Formula & Space group & System & Functional & Remark & Result & expt. \\
\hline
CoO6Sr2V & Fm-3m & - & DFT-HSE06 & doubtful & calculated E_gap 2.68 eV & - \\
Zr2Nb2C3 & R3m & neutral C vacancy (site 3 of 3), 28-atom cell & DFT-r2SCAN & - & mean radial shift ⟨Δr⟩ of the defect's first neighbours (negative if inward) 0.062 angstrom; maximum host-atom displacement 0.093 angstrom & - \\
Cd3Te5Zn2 (010) & Cm & slab thickness = 4.5 Å & BEEF-vdW & doubtful: it includes the strain energy of another functional's geometry & surface formation energy 0.20 J/m² & - \\
Na2AcYSe4 & P2/m & Pb substituting for Na (site 1 of 2), 1 in 8 & rSCAN & doubtful: it includes the strain energy of another functional's geometry & substitution energy 2.65 eV & - \\
BaGaZn3 & I4mm & - & DFT-PBEsol & - & lowest q = 0 optical phonon frequency ν_opt (minus sign if imaginary) 60.06 1/cm & - \\
NiPtSb4 (110) & P2/m & slab thickness = 9.5 Å & DFT-HSE06 & - & work function Φ 4.69 eV & - \\
VMo3Ga2C2 & P3m1 & neutral Ga-on-V antisite, 32-atom cell & DFT-r2SCAN & - & mean radial shift ⟨Δr⟩ of the defect's first neighbours (negative if inward) 0.013 angstrom; maximum host-atom displacement 0.095 angstrom & - \\
Cl6MgV2 & C2/m & sheet, layer count 2 & rVV10 & not the ground state; doubtful & directionally averaged hole effective mass (harmonic mean) 4.330 m₀ & - \\
InSe & - & (001) film, about 9 Å thick, with Al for the outermost In & DFT-PBEsol & - & avg. NN distance r_NN 2.760 angstrom; vertical distance between the top and bottom atoms 5.748 angstrom; substituent–host nearest-neighbor distance in the film 2.645 angstrom & - \\
O6Rh2W (001) & P4_2/mnm & slab thickness = 4.5 Å & DFT-r2SCAN & - & VBM depth below vacuum 4.87 eV & - \\
In7GaAs5Sb3 & Pm & neutral As-on-Sb antisite (site 2 of 3), 32-atom cell, from the pure elements & DFT (LDA) & doubtful: it includes the strain energy of another functional's geometry & defect formation enthalpy ΔH_f -0.10 eV & - \\
MgRu2Zr3 & P4/mmm & - & optB86b-vdW & - & calculated E_gap 0.00 eV & - \\
AgIn3Zr5 & P6_3/mcm & neutral In-on-Ag antisite (In_Ag), 36-atom simulation cell, with respect to the elemental phases & PET-OMAD-S (machine-learned potential) & - & defect formation enthalpy ΔH_f -0.67 eV & - \\
InPd2Ti & Fm-3m & - & DFT-r2SCAN & - & lattice constant a 6.401 angstrom & a = 6.365 Å \\
Mg2C3 & Pnnm & Fe substituting for Mg, 1 in 16 & DFT (LDA) & - & total spin magnetic moment of the cell 4 Bohr magnetons; highest spin moment of any atom 3.082 Bohr magnetons & - \\
AgAlMg6 (100) & I4/mmm & slab thickness = 4.5 Å & EAM (force field) & - & surface formation energy 0.55 J/m² & - \\
AlIr2W (110) & P4/mmm & slab thickness = 6.0 Å & HSE12s+SOC & - & density of electronic states g(E) within roughly 0.2 eV on either side of the Fermi level 0.534 states/eV per atom & - \\
Cd3HgS2Se2 & Amm2 & - & MS2 & - & formation enthalpy -0.48 eV atom⁻¹ & - \\
Mo8V3 (100) & C2/m & slab thickness = 9.4 Å & DFT (LDA) & - & work function Φ 4.59 eV & - \\
Cu8GaSi2 & Immm & - & DFT-PBEsol & - & density of electronic states g(E) within roughly 0.4 eV on either side of the Fermi level 0.266 states/eV per atom & - \\
Al3CuPt (11-20) & P3m1 & slab thickness = 4.2 Å & DFT-r2SCAN & - & surface formation energy 1.39 J/m² & - \\
In3AlN3P & P3m1 & neutral P vacancy, 32-atom cell, from the pure elements & MACE-MPA-0 (machine-learned potential) & - & defect formation enthalpy ΔH_f -0.19 eV & - \\
Li2N2U (11-20) & P-3m1 & slab thickness = 3.4 Å & PBEsol+D4 & - & calculated E_gap 0.00 eV & - \\
AgAlPtRu & F-43m & neutral Pt vacancy (V_Pt), 32-atom simulation cell, with respect to the elemental phases & DFT-PBEsol & - & defect formation enthalpy ΔH_f 1.30 eV & - \\
PbSe5Sr4 & I4/m & neutral Sr vacancy (V_Sr), 30-atom simulation cell, with respect to the elemental phases & DFT-PBEsol & - & defect formation enthalpy ΔH_f 6.42 eV & - \\
Co2Ni5Pd2 (100) & C2/m & slab thickness = 10.2 Å & DFT-HSE06 & - & density of electronic states g(E) within roughly 0.2 eV on either side of the Fermi level 0.238 states/eV per atom; spin polarisation of the electronic states near the Fermi level -14.05 %; highest spin moment of any atom 2.506 Bohr magnetons & - \\
4Hb-tantalum diselenide & - & Fe-on-Ta substitution (Fe_Ta) (site 2 of 2), site fraction 1/12 & r²SCAN+rVV10 & - & substitution energy 2.21 eV & - \\
CeFe2P2 & I4/mmm & La-on-Ce substitution (La_Ce), site fraction 1/5 & DFT-PBEsol & - & density of electronic states g(E) within roughly 0.4 eV on either side of the Fermi level 1.304 states/eV per atom & - \\
Al2NbNiRu2 & Amm2 & Ga-on-Al substitution (Ga_Al) (next to 4 Al, 2 Nb, 4 Ni and 4 Ru), dopant: Ga, 25% & r²SCAN+SOC & - & density of electronic states g(E) within roughly 0.4 eV on either side of the Fermi level 0.533 states/eV per atom & - \\
BiPt2Sn (11-20) & P-6m2 & slab thickness = 6.4 Å & DFT-r2SCAN & - & work function Φ 4.47 eV & - \\
MgCdHgTe3 & Cm & - & HSEsol & - & calculated lowest direct band-gap energy E_dir 1.360 eV & - \\
Cd2InNaS4 & I-42m & neutral Na-on-In antisite (Na_In), 32-atom host supercell & DFT-HSE06 & - & calculated largest eigenvalue gap in the neighborhood of the Fermi level 2.439 eV; calculated HOMO-LUMO gap 0.000 eV & - \\